Calculated properties

Crystal & Symmetry & System & experimental value & Functional & Remark & Maximum zone-center phonon frequency (no LO-TO splitting) [cm-1] \\
\hline
WAlO4 & Cmmm & +2% biaxial strain in the (001) plane & - & hybrid DFT (HSE06) & without LO-TO splitting & 857 \\
Ba2HgO3 & R-3m & - & - & DFT (r2SCAN) & without LO-TO splitting & 654 \\
Ti2CO & R3m & - & - & hybrid DFT (HSE06) & without LO-TO splitting & 723 \\
InGaSb2 & P-4m2 & +3.6% shear strain between [110] and [001] & - & DFT (r2SCAN) & without LO-TO splitting & 212 \\
AuNi3 & Pm-3m & on the lattice of AuCu3 & - & hybrid DFT (HSE06) & without LO-TO splitting & 220 \\
Y2Sc3In2N7 & R3m & -1.5% biaxial strain in the (0001) plane & - & DFT (r2SCAN) & without LO-TO splitting & 641 \\
Zr$_{3}$Ti$_{3}$Te$_{4}$ & Amm2 & - & - & r²SCAN+D3(BJ) & without LO-TO splitting & 250 \\
Hf$_{4}$IrAu & P4/mmm & - & - & DFT (r2SCAN) & without LO-TO splitting & 177 \\
KNa$_{2}$LaI$_{6}$ & R3 & +1% isotropic strain within the (0001) plane & - & DFT (PBEsol) & without LO-TO splitting & 149 \\
Nb$_{2}$Mo$_{2}$CN$_{2}$ & Imm2 & - & - & DFT (PBEsol) & without LO-TO splitting & 675 \\
Si$_{6}$CSn$_{2}$Ge$_{3}$ & C2 & +1.6% isotropic strain within the (001) plane & - & DFT (PBEsol) & without LO-TO splitting & 628 \\
tin diselenide (SnSe$_{2}$) & I$\bar{4}$2d & ε_[110] = -3%, uniaxial & - & DFT (PBEsol) & doubtful: it relaxed to a cell whose proportions differ from the given one's by over 8%; without LO-TO splitting & 237 \\
CuCNS & P6$_{3}$mc & - & CuCNS (3-layer polytype, R3m): highest zone-centre phonon 2173 cm⁻¹ (powder, Raman) & DFT (PBEsol) & without LO-TO splitting & 2167 \\
In4Al2PSb5 & P3m1 & - & - & PET-MAD-S 1.6 (machine-learned potential) & without LO-TO splitting & 399 \\
AuGaSe2 & P42/m & - & - & DFT (PBEsol) & without LO-TO splitting & 279 \\
Cd$_{3}$Hg$_{2}$S$_{5}$ & R3m & ε_[0001] = -3%, uniaxial & - & DFT (r2SCAN) & without LO-TO splitting & 296 \\